Task: estimate the DFT (r2SCAN) result for AlMg$_{22}$La$_{6}$ (space group Fm$\bar{3}$m).
Answer: net magnetization 0.00 μB/atom

Task: estimate the r2SCAN with the RPA's correction result for a neutral nitrogen vacancy defect ($\mathrm{Vac_{N}}$) in Ca$_{5}$B$_{3}$N$_{6}$ (space group Im$\bar{3}$m).
Answer: V_N formation energy (RPA-corrected) 2.71 eV

Q: What does a hybrid's calculation of manganese's light (HSE06 ΔSCF on r2SCAN+U's structure, scaled to measurement) give for tetragonal double perovskite strontium zinc tungstate (remark: relaxed in a mixed state, so perhaps too high)?
A: The Mn²⁺ emission energy is 1.578 eV.

Q: What does DFT (r2SCAN) give for Ni5Pt7 (space group C2/m)?
A: The net magnetization is 0.57 μB/atom.